Calculated properties

We ran DFT (LDA) on rhombohedral zinc germanium dinitride (11-20) (R3m) (thickness t = 9.5 Å) and found that its E_vac − E_VBM is 5.7 eV.

We ran DFT (r2SCAN) on orthorhombic Ca3Au (Pnma) and found that its electronic DOS in a window of about ±0.4 eV centered on the Fermi energy is 0.790 states/eV per atom.

When an atomically thin sheet of silicon monophosphide is calculated with HSE06@PBE, the electron affinity is 3.6 eV.

We ran DFT (r2SCAN) on a Pb dopant on a Ti site (Pb_{Ti}) (site 2 of 2) in triclinic Ti2NbVO8 (P1) (1-in-6 replacement) (remark: doubtful: it includes the strain energy of another functional's geometry) and found that its substitution energy is 6.3 eV.

We ran DFT (r2SCAN) on trigonal AlBNP (11-20) (P3m1) (thickness t = 6.3 Å) and found that its mean nearest-neighbour distance is 1.692 Å, its film thickness (nucleus to nucleus) is 5.281 Å and its minimum nearest-neighbour distance is 1.410 Å.

We ran DFT (LDA) on a sheet of NbS2 (P63/mmc) (1 layer) and found that its electronic DOS in a window of about ±0.2 eV centered on the Fermi energy is 0.859 states/eV per atom.

When a neutral N vacancy (V_{N}) (next to 3 Ti and 3 Zr) in rhombohedral Zr2Ti2CN3 (R3m) (calculated in a cell of 32 atoms) is calculated with DFT (r2SCAN), the electronic DOS in a window of about ±0.4 eV centered on the Fermi energy is 0.336 states/eV per atom.

We ran r2SCAN+D4 on a Sb dopant on a Se site (Sb_{Se}) in trigonal Rb5CuSe3 (P31m) (1-in-9 replacement) (remark: doubtful: it includes the strain energy of another functional's geometry) and found that its substitution energy is 2.4 eV.

We ran DFT (r2SCAN) on orthorhombic palladium disulfide (Pbca) (remark: doubtful: it includes the strain energy of another functional's geometry) and found that its formation energy per atom is -0.4 eV/atom. In experiments on it, the formation enthalpy is -81 kJ/mol (298 K, thermochemical tables).

We ran DFT (r2SCAN) on orthorhombic BaSrBi (0 1 0) (Imm2) (thickness t = 10.4 Å) (remark: doubtful: it includes the strain energy of another functional's geometry) and found that its surface energy γ is 0.4 J/m².

We ran DFT (LDA) on tetragonal MgCuO2 (0 0 1) (I41/amd) (thickness t = 9.1 Å) and found that its mean nearest-neighbour distance is 2.001 Å and its minimum nearest-neighbour distance is 2.000 Å.

When orthorhombic BaPb (0 1 0) (Cmcm) (thickness t = 19.4 Å) is calculated with DFT-PBE, the mean nearest-neighbour distance is 3.440 Å, the film thickness (nucleus to nucleus) is 16.13 Å and the minimum nearest-neighbour distance is 3.173 Å.

When tetragonal BaMnCoAs2 (I-4m2) is calculated with DFT-PBE (remark: doubtful), the formation energy per atom is -0.6 eV/atom.

We ran PET-MAD-S 1.6 (machine-learned potential) on rhombohedral Hf2Zr2CN3 (R-3m) and found that its shear modulus (VRH average) is 142.3 GPa, its Young's modulus (Voigt–Reuss–Hill average) is 346.2 GPa, its c11 is 389.0 GPa, its c12 is 103.5 GPa, its c13 is 124.9 GPa and its c33 is 347.9 GPa.

We ran PBEsol+U on the (111) surface of Cu2O (Pn-3m) (4.9 Å film) and found that its electron affinity is 4.5 eV. As measured, Cu2O (Pn-3m) has an electron affinity of 3.1 eV (approximate value).

We ran hybrid DFT (HSE06) on chalcopyrite lithium indium ditelluride (1 1 0) (thickness t = 4.6 Å) and found that its computed min. direct gap is 2.531 eV. Experimentally, bulk LiInTe2 (chalcopyrite, I-42d) has a band gap of 1.46 eV.